Compound  Space group  System  Functional  V/N [Å³ per atom]  experiment
Sc3Te2Se  No. 164  -  vdW-DF3-opt2  23.3  -
intermetallic SrAlAgSn2  No. 119  -  PBEsol  25.3  -
CsRb2NbSe3Te  No. 8  -  r2SCAN+D3(BJ)  38.6  -
MgCu4Sn  F-43m  +2% biaxial strain in the (001) plane  HSE06  15.0  -
intermetallic LaTiCu2Ga  No. 119  -  MS-PBEl  18.5  -
GeSi10C  No. 156  -  SG4  18.4  -
ordered ZnS0.25Se0.75  No. 215  -  Stillinger-Weber (force field)  22.1  -
CsKO2Cl  No. 8  -  MACE-MPA-0 (machine-learned potential)  29.2  -
ordered Mg0.25Hg0.75Te  No. 121  -  LDA  32.9  -
Ga2Al2As3Sb  No. 5  biaxially strained by -1% in the (001) plane  GFN1-xTB (tight binding)  23.6  -
hafnium platinum silicide HfPtSi  No. 189  -  LDA  15.6  HfPtSi (Pnma): volume 15.91 Å³/atom (diffraction)
intermetallic Sc2AuAg3  No. 99  -  PET-OMat-S (machine-learned potential)  18.9  -
PdSi2P3  No. 44  -  PBEsol  18.1  -
bismuthinite (bismuth sulfide)  -  under uniaxial strain of -0.8% in the [001] direction  LDA  23.9  unstrained Bi2S3 (Pnma): volume 25.36 Å³/atom (diffraction)
intermetallic NbInGa  No. 63  -  PBEsol  18.0  -
SrMgSb  I4/mmm  at 2 GPa  HSE06  28.3  -
VSiSb  P4/nmm  -  PET-MAD-S 1.6 (machine-learned potential)  16.4  -
Sc2Ga3N5  Imm2  -  r2SCAN  12.5  -
Ta3TiCo2  Fmm2  -  vdW-DF3-opt2  15.0  -
Cd3SeSTe  No. 20  -  PBEsol  28.8  -
zinc metasilicate  No. 2  -  HSE06  12.6  ZnSiO3 (C2/c): volume 11.05 Å³/atom (diffraction)
KSe4S4  No. 82  -  LDA  28.3  -
3R-niobium diselenide  -  biaxially strained by +1% in the (0001) plane  HSE06+D3(BJ)  20.5  unstrained NbSe2 (R3m): volume 21.62 Å³/atom (diffraction)
intermetallic Hf4RhZn  No. 123  -  HSE06  19.3  -
indium gallium aluminum nitride In2Ga2AlN5  No. 160  -  r2SCAN+D3(BJ)+SOC  12.7  -
francium gallium oxide FrGaO2  No. 122  biaxially strained by -3.6% in the (001) plane  r2SCAN  18.1  -
Ga3AlP3Sb  R3m  -  PBEsol  22.1  -
vanadium molybdenum phosphide VMoP2  No. 26  -  PBEsol  13.5  -
B2NP  No. 26  biaxially strained by +1.2% in the (001) plane  r2SCAN  8.9  -
SnGeSeTe  No. 160  -  PBEsol  26.4  -
ordered Mg0.5Hg0.5Se  No. 11  -  PBEsol  24.2  -
GaAl6As5Sb2  R3m  -  GFN1-xTB (tight binding)  23.1  -